DFT-PBEsol gives Cd₄ZnHgTe₆ (Pm) a mean atomic volume of 33.3 Å3/atom.

PET-MAD-S 1.6+D3(BJ) (machine-learned potential) predicts that In₃GaP₄ (P4̄3m) has a mean atomic volume of 23.9 Å3/atom.

DFT-PBEsol gives BaSrTi₂O₆ (Cm) a mean atomic volume of 12.2 Å3/atom.

PET-OMat-S (machine-learned potential) gives Zr₃TiN₂ (Amm2) a mean atomic volume of 15.3 Å3/atom.

LDA+U gives Na₂TiWO₆ (R3) (remark: doubtful) a mean atomic volume of 10.9 Å3/atom.

SevenNet-0 (machine-learned potential) predicts that Hf₂ZrCN₂ (Imm2) has a mean atomic volume of 12.2 Å3/atom.

PBE+D3(BJ) gives inverse perovskite Ba3PbO (Pm-3m) a mean atomic volume of 33.8 Å3/atom. Experiment gives it a volume of 32.54 Å³/atom (diffraction).

PET-OMat-S (machine-learned potential) gives InGaAsSb (P3m1) a mean atomic volume of 30.2 Å3/atom.

MACE-MPA-0 (machine-learned potential) gives ZrN (P6₃/mmc) a mean atomic volume of 12.3 Å3/atom. Experimentally, ZrN (Fm-3m) has a volume of 11.99 Å³/atom (diffraction).

PBE+D3(BJ) gives InSb3SeTe5 (Pm) a mean atomic volume of 30.0 Å3/atom.

SevenNet-0 (machine-learned potential) gives TaNbTeSe₇ (P1) a mean atomic volume of 25.4 Å3/atom.

DFT-PBEsol gives NaAuPb (Fmmm) a mean atomic volume of 24.0 Å3/atom.

MACE-MPA-0 (machine-learned potential) gives Fe₅PtNi₄ (Pmmm) a mean atomic volume of 12.0 Å3/atom.

PBE+D3(BJ) gives InSbTe₃ (R3m) a mean atomic volume of 30.8 Å3/atom.

MACE-MPA-0 (machine-learned potential) gives InGaTe2 (I222) a mean atomic volume of 31.3 Å3/atom.

PBE+D3(BJ) predicts that As₂Te₃ (C2/m) has a mean atomic volume of 27.5 Å3/atom. Experiment gives As2Te3 (C2/m) a volume of 28.45 Å³/atom (diffraction).

DFT-PBE predicts that Li2HfWO6 (R3) has a mean atomic volume of 10.9 Å3/atom.

DFT-PBEsol predicts that VCoNiSi₃ (R3m) has a mean atomic volume of 12.9 Å3/atom.

PBE+D3(BJ) gives α-HgI₂ (P4₂/nmc) a mean atomic volume of 40.1 Å3/atom. Experiment gives it a volume of 39.46 Å³/atom (diffraction).

DFT-PBE gives Ta₄Co₈AlAg₃ (I4/mmm) a mean atomic volume of 13.5 Å3/atom.

PET-OMAD-S (machine-learned potential) predicts that Ti3AlN4 (P3m1) has a mean atomic volume of 11.5 Å3/atom.

PET-OMAD-S (machine-learned potential) predicts that Cu2SnS3 (Cc) has a mean atomic volume of 19.5 Å3/atom. In experiments on it, the volume is 20.11 Å³/atom (diffraction).

CHGNet 0.3.0 (machine-learned potential) gives anatase HfO₂ (I4₁/amd) a mean atomic volume of 14.2 Å3/atom. When HfO2 (P21/c) is measured, the volume is 11.53 Å³/atom (diffraction).

PBEsol+D3(BJ) gives InGaO₃ (R3c) a mean atomic volume of 11.0 Å3/atom. In experiments on InGaO3 (P63/mmc), the volume is 11.42 Å³/atom (diffraction).

MACE-MPA-0 (machine-learned potential) gives LaLuTaAsO₈ (Cm) a mean atomic volume of 12.8 Å3/atom.

DFT-PBE predicts that NaTaO₃ (R3c) has a mean atomic volume of 12.2 Å3/atom. Experiment gives NaTaO3 (Pnma) a volume of 11.74 Å³/atom (diffraction).

DFT-PBEsol predicts that CdAl (R3̄m) has a mean atomic volume of 18.8 Å3/atom.

PET-OMAD-S (machine-learned potential) predicts that CuAl₇ (R3̄m) has a mean atomic volume of 15.5 Å3/atom.

PBE+D3(BJ) predicts that SbNbSe₄ (P2/m) has a mean atomic volume of 24.1 Å3/atom.

DFT-PBEsol predicts that CoPtGeSi (P2₁) has a mean atomic volume of 13.7 Å3/atom.

CHGNet 0.3.0 (machine-learned potential) predicts that ZrTiN₂ (R3̄m) has a mean atomic volume of 10.9 Å3/atom.

DFT-r2SCAN predicts that Li₆VBr₇Cl (I4mm) has a mean atomic volume of 21.2 Å3/atom.